compound & symmetry & system & theory & remark & result & experiment \\
\hline
B2 AlCo & Pm-3m & - & optB86b-vdW & - & atomic volume 11.4 Å³ per atom & - \\
europium selenide (EuSe2) & I4/mcm & - & optB88-vdW & - & Eu spin magnetic moment m_s 6.72 μ_B & - \\
zinc-blende BeTe & - & - & PBE0 & - & total (electronic + ionic) dielectric constant 7.9 & - \\
La-Ir compound LaIr3 & R-3m & - & PBE+D3 & - & formation energy -0.49 eV/atom & - \\
strontium boride (SrB6) & Pm-3m & - & r2SCANh & - & calculated E_g 0.45 eV & band gap = 1.0 eV (cubic hexaboride (CaB6 type), 20 K, ARPES) \\
D022 Pt3V & I4/mmm & - & revTPSS & - & formation energy -0.47 eV/atom & formation enthalpy = -110 kJ/mol (direct synthesis calorimetry at 1473 K) \\
rhenium oxide (Re2O7) & P2_12_12_1 & - & revPBE+D3 & D3 may have made this false & unit cell dimension a 5.530 Å; length of lattice vector b 12.706 Å; lattice parameter c 15.350 Å & a = 5.448, b = 12.508, c = 15.196 Å (diffraction, on the paper's own axes) \\
Ruddlesden-Popper Ba3S7Zr2 & P4_2/mnm & - & r2SCAN+D4 & - & atomic volume 26.7 Å³ per atom & volume = 26.32 Å³/atom (153 K, diffraction) \\
tetragonal Si3Ta5 & - & - & r2SCAN+D3 & - & unit cell dimension a 6.501 Å; lattice parameter c 11.801 Å & a = 9.82 Å (T1, tetragonal) \\
AlB2-type B2Sc & P6/mmm & - & r2SCAN+D3 & - & formation energy -0.94 eV/atom & formation enthalpy = -307 kJ/mol, or -1.06 eV/atom (298 K, solute-solvent drop calorimetry) \\
BaY2CuO5 & Pnma & - & DFT (PBEsol) & - & atomic volume 13.4 Å³ per atom & volume = 13.67 Å³/atom (diffraction) \\
copper fluoride (CuF) & F-43m & - & r2SCAN+D4 & - & calculated E_g 0.00 eV & - \\
baghdadite (Ca3O9Si2Zr) & - & - & r2SCANh & - & total (electronic + ionic) dielectric constant 11.2 & static permittivity = 10.6 (ceramic, at microwave frequency) \\
cobalt boride (Co2B) & I4/mcm & - & MS2 & - & formation energy -0.09 eV/atom & - \\
spinel CdFe2O4 & Fd-3m & - & B3LYP & - & unit cell dimension a 8.791 Å & a = 8.69 Å (cF56) \\
trirutile CoO6Ta2 & - & - & DFT-LDA & - & calculated E_g 0.00 eV & band gap = 3.22 eV (trirutile, powder, UV-Vis diffuse reflectance) \\
B2 TiCo & Pm-3m & - & B3LYP & - & Ti spin magnetic moment m_s 0.43 μ_B; Co spin magnetic moment m_s 1.64 μ_B & - \\
AlC2Ti3 MAX phase & - & - & DFT-LDA & - & longitudinal sound speed 9.03 km/s; speed of sound (shear) 5.59 km/s; Debye temperature θ_D 798 K & longitudinal speed of sound = 8.88 km/s (polycrystal, ultrasonic pulse-echo), transverse speed of sound = 5440 m/s (312 MAX phase), Debye temperature = 758 K (polycrystal, from elastic constants, ultrasonic pulse-echo) \\
W5B21 & P63/m & - & PBE+D3 & - & bulk elastic modulus 295 GPa & - \\
hexagonal close-packed Ru & - & - & rev-vdW-DF2 & - & stiffness matrix element C33 668 GPa; stiffness matrix element C44 193 GPa; stiffness matrix element C66 200 GPa & C33 = 624.2 GPa (hcp, single crystal, 298 K), C44 = 181 GPa, C66 = 187.5 GPa (hcp, 300 K) \\
α-NbO2 & I4_1/a & - & PET-OMat (a learned potential that was trained on PBE), at its own relaxed structure and not DFT's & - & formation energy -2.43 eV/atom & formation enthalpy = -812 kJ/mol (298 K) \\
calciotantite (CaO11Ta4) & - & - & vdW-DF-cx & - & atomic volume 12.9 Å³ per atom & volume = 12.81 Å³/atom (diffraction) \\
pyrite-type RuSe2 & - & - & r2SCAN+rVV10 & - & unit cell dimension a 5.951 Å & a = 5.933 Å (pyrite) \\
barium boride (BaB6) & Pm-3m & - & r2SCAN0 & - & formation energy -0.52 eV/atom & formation enthalpy = -79.6 kcal/mol (298 K) \\
Mn3Si & Fm-3m & - & revPBE & - & formation energy -0.31 eV/atom & formation enthalpy = -103 kJ/mol (298 K) \\
B2Fe2O5 & P-1 & - & BLYP & - & atomic volume 10.4 Å³ per atom & - \\
potassium molybdenum oxide (K2Mo2O7) & P-1 & geometry optimized at the r²SCAN+rVV10 level & r2SCAN meta-GGA & - & electronic contribution to the dielectric constant 3.25 & - \\
corundum-type Mg4O9Ta2 & P-3c1 & - & AM05 & - & unit cell dimension a 5.171 Å; lattice parameter c 14.048 Å & a = 5.165, c = 14.046 Å (diffraction) \\
In2Li2Se6Si & Cc & - & MS2 & - & atomic volume 25.5 Å³ per atom & volume = 25.07 Å³/atom (296 K, diffraction) \\
cesium erbium zinc selenide (CsErZnSe3) & Cmcm & geometry optimized at the r²SCAN+rVV10 level & HSE06 hybrid DFT & 4f levels left out & calculated min. direct gap 3.13 eV & optical gap = 2.56 eV (for the face normal to the 10.9 Å axis, at an unstated temperature, by optical absorption, on a single crystal) \\
BiPS4 & Ibca & - & optB86b-vdW & - & formation energy -0.34 eV/atom & - \\
SrCu2O2 & I41/amd & - & vdW-DF3-opt2 & - & formation energy -1.53 eV/atom & - \\